Calculated properties

| formula | space group | system | theory | volume [A^3/atom] | observed |
|---|---|---|---|---|---|
| PaPS | P4/nmm | - | r2SCAN+rVV10 | 19.3 | - |
| HgSbO3 | P-31m | - | r2SCAN+rVV10 | 18.1 | - |
| FeAsSe | P2/m | - | r2SCAN meta-GGA | 16.2 | - |
| CaBi3O4Te2 | Cmcm | - | r2SCAN meta-GGA | 20.9 | - |
| LiSi2N3 | P61 | - | r2SCAN meta-GGA | 9.5 | - |
| Li2AgYBr6 | C2 | - | r2SCAN+rVV10 | 26.5 | - |
| PdI2Br | Cc | - | r2SCAN+rVV10 | 30.5 | - |
| Re2NiIr | Cmcm | - | r2SCAN meta-GGA | 13.4 | - |
| LiYTl | P63/mmc | - | r2SCAN meta-GGA | 23.7 | - |
| CePdSn | Pnma | - | r2SCAN meta-GGA | 23.8 | volume = 23.61 Å³/atom (diffraction) |
| Ca4Ni3C8 | R-3m | spin polarisation off | r2SCAN+rVV10 | 18.5 | - |
| Y2Fe2Br | P63/mmc | - | r2SCAN meta-GGA | 21.7 | - |
| AlGe2O5(OH) | Pnma | - | r2SCAN meta-GGA | 8.6 | - |
| HfVSi | P4/nmm | - | r2SCAN meta-GGA | 15.8 | - |
| Th3ZrSb5 | P63/mcm | - | r2SCAN+rVV10 | 27.2 | - |
| CaNi(SeO3)2 | C2/c | - | r2SCAN+U | 14.8 | - |
| RhPt8B | R3m | - | r2SCAN meta-GGA | 14.3 | - |
| LaCoOs3B4 | P-1 | - | r2SCAN meta-GGA | 12.4 | - |
| Li5EuPbSn | P4/mmm | - | r2SCAN meta-GGA | 20.7 | - |
| CaCuScS3 | P21/m | - | HSEsol | 20.1 | - |
| CsAuCl2 | Cccm | - | r2SCAN+rVV10 | 32.2 | - |
| KMgBe3F9 | R3 | - | r2SCAN meta-GGA | 14.2 | - |
| K2CuIO6 | Fm-3m | - | r2SCAN meta-GGA | 12.3 | - |
| Zr3Se2Br6 | P-3m1 | spin polarisation off | r2SCAN+rVV10 | 27.8 | - |
| K2LaIO6 | P-31c | - | r2SCAN meta-GGA | 18.1 | - |
| AgCrP2Se6 | C2 | - | r2SCAN+rVV10 | 23.3 | - |
| Mg5Co2O7 | C2/m | - | r2SCAN+U | 9.4 | - |
| NaEuCl3 | Cmcm | - | r2SCAN+rVV10 | 24.3 | - |
| LaFeNi8Ga4 | I4/mcm | - | r2SCAN meta-GGA | 13.4 | - |
| GdAuSn | Pnma | - | r2SCAN meta-GGA | 23.5 | - |
| MnPa2O6 | I4/mmm | - | r2SCAN+U | 12.6 | - |
| FeOCl | I41md | - | r2SCAN+U | 16.1 | FeOCl (Pmmn): volume = 16.47 Å³/atom (diffraction) |